DFT results

orthorhombic perovskite LaMnO3 | DFT-r2SCAN | ΔEf: -3.01 eV atom⁻¹; vs measured: formation enthalpy = -1425 kJ/mol (298.15 K, experimental standard enthalpy)
K2As in R-3m | r2SCAN+rVV10 | ΔEf: -0.50 eV atom⁻¹